Simulation summary

ZrSiO4 in Imm2, no. 44; MACE-MPA-0+D3(BJ) (machine-learned potential); volume: 25 Å³/atom; vs lab value: ZrSiO4 (I41/amd): volume = 10.91 Å³/atom (diffraction)
Ti3PbBa2O9 in P4/mmm, no. 123; PBE (remark: doubtful); hole mass (harmonic mean over directions): 1.591 m_e
SnPbBr2I2 in Pm, no. 6; LDA (remark: doubtful); hole mass (harmonic mean over directions): 2.428 m_e
FeInGaO4 in R3m; HSE06 (remark: not the ground state); net moment: 0.6 μB/atom